Calculated properties

In the lab, AsI3 (R-3) shows a band gap of 2.08 eV (293 K, indirect, optical absorption). When hexagonal AsI3 in P63, no. 173 is calculated with r²SCAN+D3(BJ), the calculated energy gap is 2.22 eV.
As measured, GaAl2N3 (alloy, P63mc) has a band gap of 4.87 eV (film, optical transmittance and reflectance). When GaAl2N3 in Cm (+3% uniaxial strain along [100]) is calculated with PBE+D4, the calculated energy gap is 3.01 eV.
When rhombohedral Ru3Co2Ga5 in R-3m, no. 166 is calculated with r²SCAN, the calculated energy gap is 0.00 eV.
In the lab, unstrained PtGa2 (CaF2 type, Fm-3m) shows a band gap of 0 eV (a metal, no gap). When PtGa2 in Fm-3m (on the lattice of PtSn2) is calculated with SCAN, the calculated energy gap is 0.00 eV.